Q: What does PBEsol give for Ag2MnSn (Fm-3m) (in the unit cell of Ni2MnSn)?
A: The total magnetic moment per atom is 0.88 μB/atom.

Q: What does SevenNet-0 (machine-learned potential) give for BaTiTe2H2 (Pmm2) ((100) in-plane biaxial strain of +2.25%) (remark: without LO-TO splitting)?
A: The highest phonon wavenumber at q = 0 (without LO–TO splitting) is 1771 cm⁻¹.

Task: estimate the r²SCAN+rVV10 result for PFeO3 (P4mm) (P = 5 GPa).
Answer: maximum site-projected spin moment 3.906 μ_B

Task: estimate the r2SCAN result for ordered Zr0.75Ti0.25O2 (P-4m2) (P = 6 GPa).
Answer: computed smallest direct gap 2.756 eV

Q: What does Stillinger-Weber (force field) give for ordered Cd0.2Zn0.8S0.2Se0.8 (R3m) (-0.75% axial strain in the [0001] direction)?
A: The average volume per atom is 23.0 Å³/atom.

Q: What does r2SCAN give for GeSi4C4Sn (P3m1) (-1% biaxial strain in the (10-10) plane)?
A: The lattice constant c is 13.73 angstrom, the theoretical density is 4.491 g/cm³, the ⟨d_NN⟩ is 1.923 angstrom, the shortest center-to-vertex distance in the C coordination polyhedron is 1.847 angstrom, the longest C–X distance (X = first-shell neighbor) is 2.086 angstrom and the strain component in the direction normal to (10-10) is 0.504 %.

Task: estimate the LDA result for Cs3BrI2 (P4/mmm) (+1% biaxial strain in the (001) plane).
Answer: average volume per atom 41.4 Å³/atom

Q: What does LDA give for AuSbS2 (P4mm) (+1.2% axial strain in the [110] direction)?
A: The electronic density of states near the Fermi level (within about 0.2 eV) is 0.231 states/eV per atom and the average Fermi velocity is 10.48 10⁵ m/s.

Q: What does PBEsol give for NaAuSe (P4/nmm)?
A: The average volume per atom is 20.9 Å³/atom.

Task: estimate the LDA result for Si-XII (remark: without LO-TO splitting).
Answer: highest phonon wavenumber at q = 0 (without LO–TO splitting) 485 cm⁻¹
As measured, Si (diamond cubic, Fd-3m) has a highest zone-centre phonon of 520 cm⁻¹ (single crystal, micro-Raman).

Task: estimate the vdW-DF-cx result for RuCoSi2 (P21) ((001) in-plane biaxial strain of -3%).
Answer: electronic density of states near the Fermi level (within about 0.2 eV) 0.711 states/eV per atom

Q: What does PBE give for PtPdSi (F-43m) ((001) in-plane biaxial strain of -1.5%)?
A: The average volume per atom is 15.7 Å³/atom.